Simulation summary

Q: What does PBE0@PBE give for SnGeSeTe (R3m)?
A: The theoretical band-gap energy is 1.09 eV.

Task: estimate the DFT (PBE) result for hafnium(IV) oxide (P4<sub>2</sub>/nmc) (+3% biaxial strain in the (001) plane).
Answer: theoretical band-gap energy 4.01 eV
Experimentally, unstrained HfO2 (monoclinic, P21/c) has a band gap of 5.8 eV.

Task: estimate the HSEsol result for beta-disilver telluride (P2<sub>1</sub>/c) (-4.5% biaxial strain in the (010) plane).
Answer: theoretical band-gap energy 0.00 eV
Measurements on unstrained Ag2Te (P21/c) find a band gap of 0.01 eV (absorption derived from THz-to-UV reflectivity).

Q: What does RPBE give for Tl2ClI (R-3m)?
A: The theoretical band-gap energy is 2.64 eV.

Task: estimate the RPBE result for rutile SnO2 (P42/mnm).
Answer: theoretical band-gap energy 0.53 eV
When it is measured, the band gap is 3.7 eV (rutile).

Q: What does MS2 give for HfTi2Mo3N6 (P3m1)?
A: The theoretical band-gap energy is 0.00 eV.

Task: estimate the GW (G0W0@PBE) result for Al<sub>4</sub>SbP<sub>3</sub> (P-43m) (-1% uniaxial strain along [001]).
Answer: theoretical band-gap energy 1.11 eV

Task: estimate the DFT (PBE) result for AuCuSb2 (P-3m1).
Answer: theoretical band-gap energy 0.00 eV

Task: estimate the HSE06@PBE result for Zn<sub>2</sub>MgSe<sub>3</sub> (P3m1).
Answer: theoretical band-gap energy 2.55 eV

Task: estimate the rev-vdW-DF2 result for zirconium chloride (P2/c).
Answer: theoretical band-gap energy 3.53 eV

Q: What does WC give for rock-salt LaAs (Fm-3m) (at 3 GPa)?
A: The theoretical band-gap energy is 0.00 eV.

Q: What does WC give for PbLi<sub>2</sub>NAs (P4/mmm) (+0.5% biaxial strain in the (001) plane)?
A: The theoretical band-gap energy is 0.00 eV.